First-principles data

PtSSe in R-3m, V substituting for Pt, 1 in 8 | HSE06+D3(BJ) (remark: doubtful: the moment doesn't fit the electron count, so bands are partly filled on this k-mesh) | calculated largest gap near E_F: 0.539 eV | calculated energy gap between occupied and unoccupied states: 0.000 eV | M_tot per cell: 1.25 μ_B | largest single-site spin moment (m_max): 1.756 μ_B
Hg₂Cd₂MgTe₅ in Cm, Zn_Cd center (site 2 of 2), 1 out of 6 | HSE | calculated largest gap near E_F: 0.857 eV | calculated energy gap between occupied and unoccupied states: 0.857 eV
Sc2CdSnO6 in R3, Ti substituting for Sc (site 2 of 2), 1 in 8 | mBEEF | calculated largest gap near E_F: 3.363 eV | calculated energy gap between occupied and unoccupied states: 0.000 eV
AlGaInN₃ in P6₃mc, V_N× center (next to 1 Ga and 3 In), 48-atom simulation cell | r²SCAN | calculated largest gap near E_F: 1.427 eV | calculated energy gap between occupied and unoccupied states: 0.000 eV
MgCN2 in R-3m, Ge substituting for Mg, 1 in 13 | HSE | calculated largest gap near E_F: 4.193 eV | calculated energy gap between occupied and unoccupied states: 4.193 eV
Al₃Sc₄N₇ in C2/m, Cd_Al center (site 1 of 2), 1 out of 9 | GGA-PBEsol | calculated largest gap near E_F: 0.866 eV | calculated energy gap between occupied and unoccupied states: 0.000 eV
monoclinic Ag₂CO₃, Te_Ag center, 1 out of 12 | MS-B86bl | calculated largest gap near E_F: 1.126 eV | calculated energy gap between occupied and unoccupied states: 0.000 eV [experiment: Ag2CO3 (P21/m): optical gap = 2.36 eV (from a Tauc plot for an indirect gap, at an unstated temperature, by diffuse reflectance, on a powder)]
Sr2Cu2SSeF2 in P4mm, Mg substituting for Cu, 1 in 8 | GGA-PBEsol | calculated largest gap near E_F: 1.379 eV | calculated energy gap between occupied and unoccupied states: 0.000 eV
NaFeS2O8 in C2/m, Mn substituting for Fe, 1 in 4 | HISS (remark: not the ground state) | calculated largest gap near E_F: 3.818 eV | calculated energy gap between occupied and unoccupied states: 3.818 eV | M_tot per cell: 19 μ_B | largest single-site spin moment (m_max): 4.286 μ_B
hexagonal AlCsF₄, Sn_Al center, 1 out of 6 | HSEsol | calculated largest gap near E_F: 4.316 eV | calculated energy gap between occupied and unoccupied states: 1.773 eV | M_tot per cell: 1 μ_B | largest single-site spin moment (m_max): 0.502 μ_B
HfAl₆MgN₈ in C2/m | LDA | calculated largest gap near E_F: 1.227 eV | calculated energy gap between occupied and unoccupied states: 1.227 eV
LuYO₃ in Cm, N_O center (site 7 of 9), 1 out of 18 | revPBE0 (remark: doubtful) | calculated largest gap near E_F: 3.102 eV